DFT results

At the HISS level, Al3As2Sb (P63mc) shows a theoretical smallest direct gap of 1.732 eV.

At the PBEsol+SOC level, NaAlSi (P63/mmc) shows a theoretical smallest direct gap of 0.771 eV.

According to DFT-r2SCAN, Ga2Te5 (I4/m) has a lowest optical phonon at the zone centre (negative if imaginary) of 64.29 cm⁻¹, a mean lattice thermal conductivity at 300 K of 2.898 W/(m K), a lattice thermal conductivity across the c axis at 300 K of 2.233 W/(m K), a lattice thermal conductivity along the c axis at 300 K of 4.228 W/(m K) and a mean lattice thermal conductivity at 300 K with a single isotope of each element of 2.948 W/(m K).

Measurements on Ba2BiNbO6 (double perovskite, R-3) find a band gap of 2.8 eV (film, 300 K, UV-vis-NIR absorption). According to DFT-HSE06, Ba₂BiNbO₆ (C2/m, monoclinic) has a theoretical band gap of 3.1 eV.

At the DFT-r2SCAN level, LaPtZn (P6̄m2, hexagonal) shows a volume of 22 Å³ per atom.

According to PET-MAD-S 1.6 (machine-learned potential), ordered Sc₀.₅Ga₀.₅N (Pmc2₁, orthorhombic) has a mean lattice thermal conductivity at 300 K of 42.47 W/(m K) and a mean lattice thermal conductivity at 300 K with a single isotope of each element of 43.45 W/(m K).

According to MACE-MPA-0+D3(BJ) (machine-learned potential), CsRbNaIrCl₆ (F4̄3m, cubic) has a volume of 27 Å³ per atom.

According to DFT-HSE06, GaAl₅PAs₅ (P3m1, trigonal) (biaxial ε∥ = -1.2%, (0001) plane) has a theoretical band gap of 2.0 eV.

According to WC, VNi (Cmmm, orthorhombic) has a density of states within about 0.2 eV of the Fermi level of 1.304 states/eV per atom and a mean Fermi velocity of 2.188 10⁵ m/s.

At the HSE06+D3(BJ) level, Cu₂SbAsS₈ (C2, monoclinic) (remark: without LO-TO splitting) shows a highest zone-center phonon frequency of 480 cm⁻¹.

According to CHGNet 0.3.0 (machine-learned potential), NbMoPd (P4/nmm, tetragonal) (+2% (001) biaxial strain, out-of-plane dimension fixed) (remark: without LO-TO splitting) has a highest zone-center phonon frequency of 128 cm⁻¹.

At the DFT-PBEsol level, Cd3HgSn4S4 (Cm) (remark: doubtful: the cells may differ in a second way, such as a distortion that only some of them made, so their differences needn't come from the stated change) shows a density of states within about 0.4 eV of the Fermi level of 0.233 states/eV per atom.

According to MACE-MPA-0 (machine-learned potential), Y₃O₄I (P4/mmm, tetragonal) has a formation energy of -3.3 eV per atom.

According to DFT-PBEsol, B11 TiCu (shear strain of +4.5% between the [100] and [001] directions) has a density of states within about 0.2 eV of the Fermi level of 0.600 states/eV per atom, a mean Fermi velocity of 3.847 10⁵ m/s, an energy relative to the unstrained cell of 8.656 meV/atom and a shear stress of 4.338 GPa.

According to DFT-PBEsol, Pb4HgSe3Te2 (R3m) has a hole mass (harmonic mean over directions) of 0.642 m_e.

According to DFT-PBEsol, BaHgF₄ (P4/mmm, tetragonal) has a mean electron effective mass of 0.51 electron masses.